Calculated properties

Mg2Cd2SeTe3 (space group Cm) (-1.6% uniaxial strain along [001]) was studied in PBEsol, where its volume equals 31.7 A^3/atom.

Within GW (G₀W₀@PBE), LiBr (space group P6_3/mmc) (-2% biaxial strain in the (10-10) plane) is found to have a calculated Eg (direct) of 7.105 eV. Experiment gives unstrained LiBr (NaCl structure, Fm-3m) a band gap of 7.6 eV.

rock-salt CrN was studied in PBEsol (remark: not the ground state), where its density ρ equals 6.560 g/cm3, its average nearest-neighbor distance equals 2.029 Å, its length of lattice vector a equals 4.058 Å and its mean distance between the chromium site and the 6 closest atoms equals 2.029 Å. Experiment gives it a density of 6.14 g/cm³ (fcc) and a = 4.148 Å (rock salt (B1), powder, varies with formation temperature, X-ray diffraction).

Within spline MEAM (force field), hexagonal close-packed Mo is found to have a total energy with respect to the body-centered cubic phase of 414.5 meV atom⁻¹.

Within LDA, V4GaS8 (space group F-43m) is found to have a net magnetization of 0.00 μ_B/atom. Experimentally, it has a saturation moment per atom of 0.062 μB.

MnNi3 (space group P-6m2) was studied in PBEsol, where its density ρ equals 9.274 g/cm3, its average nearest-neighbor distance equals 2.421 Å, its length of lattice vector a equals 2.447 Å, its unit-cell parameter c equals 7.975 Å and its mean distance between the nickel site and the 12 closest atoms equals 2.451 Å.

Within PBE, Sn3SSe2 (space group P-3m1) (remark: without LO-TO splitting) is found to have an ω_max(Γ) of 193 cm⁻¹.

NaAgBr2 (space group P3m1) was studied in PBEsol, where its effective mass of electrons equals 0.26 m_e.

ordered Mg0.875Zn0.125O (space group P2/m) (+1.5% biaxial strain in the (010) plane) was studied in PBE, where its length of lattice vector a equals 5.293 Å, its cell parameter along the b axis equals 2.993 Å, its unit-cell parameter c equals 10.14 Å, its density ρ equals 3.817 g/cm3, its average nearest-neighbor distance equals 2.135 Å and its shortest O–neighbor distance in the first coordination shell equals 2.121 Å.

CaCO3 (space group Pnma) (+2.4% biaxial strain in the (001) plane) was studied in PBE, where its calculated band gap equals 4.80 eV.

FeNiB (space group Amm2) (+0.5% uniaxial strain along [001]) was studied in PBE, where its net magnetization equals 0.66 μ_B/atom.

Ge2ZrTiO8 (space group P2) (+0.75% biaxial strain in the (001) plane) was studied in r2SCAN, where its E_strain equals 1.033 meV atom⁻¹ and its mean biaxial stress (tension positive) equals 2.096 GPa.

Within rSCAN, HfZrSe2Te2 (space group P-3m1) (remark: doubtful: it includes the strain energy of another functional's geometry) is found to have a formation energy from the elements of -1.27 eV per atom.

Li3Ho2GdPb3 (space group Imm2) was studied in PBE+U, where its volume equals 24.2 A^3/atom.

Within PBE+D4, beta-AuSe (started as C2/m (form 1)) is found to have a volume of 22.0 A^3/atom. Experimentally, it has a volume of 23.02 Å³/atom (diffraction).

Within HSE06@PBE, a sheet of ordered GeS0.5Se0.5 is found to have an electron affinity of 3.14 eV.

Within r2SCAN, Janus SnSSe (space group P3m1) is found to have a calculated Eg (direct) of 1.653 eV.

Cr2Te3 (space group P-31c) was studied in PET-OMat-S (machine-learned potential), where its formation energy from the elements equals -0.21 eV per atom.

Within Stillinger-Weber (force field), ordered Hg0.5Zn0.5S (space group Cm) is found to have a bulk modulus B0 of 78 GPa.

SbNbP2Cl2 (space group P3m1) was studied in PBE+D3(BJ), where its density of electronic states g(E) within roughly 0.2 eV on either side of the Fermi level equals 0.542 states/eV per atom.

Within r2SCAN, Pb8Se7Te (space group C2/m) (-2% biaxial strain in the (100) plane) is found to have an E_strain of 5.713 meV atom⁻¹ and a mean biaxial stress (tension positive) of -1.517 GPa.

IrCoAl2 (space group Fm-3m) was studied in PET-OMat-S (machine-learned potential), where its formation energy from the elements equals -0.79 eV per atom.

CoCu (space group P-6m2) was studied in PW91, where its formation energy from the elements equals 0.15 eV per atom.

Y2AsPSe8 (space group I-4m2) was studied in PBEsol, where its formation energy from the elements equals -0.69 eV per atom.